DFT results

YInCl4 [C2/c]; r2SCAN+rVV10; volume: 29.0 Å³ per atom
chalcopyrite GaLiTe2; r2SCAN+rVV10; volume: 29.5 Å³ per atom
Ni2PaB2 [I4/mmm]; r2SCAN; volume: 11.7 Å³ per atom
Na2La2SnSe5 [Cm]; r2SCAN+rVV10; volume: 28.1 Å³ per atom
trigonal Ti2C [R-3m]; r2SCAN; volume: 13.2 Å³ per atom
AlPtZr [P-62m]; r2SCAN; volume: 17.7 Å³ per atom
SiO2 [I4/mcm]; PBE; volume: 14.9 Å³ per atom [lab value: SiO2 (P3221): volume = 12.56 Å³/atom (diffraction)]
Fe2Pd4As [P-4m2]; r2SCAN; volume: 15.2 Å³ per atom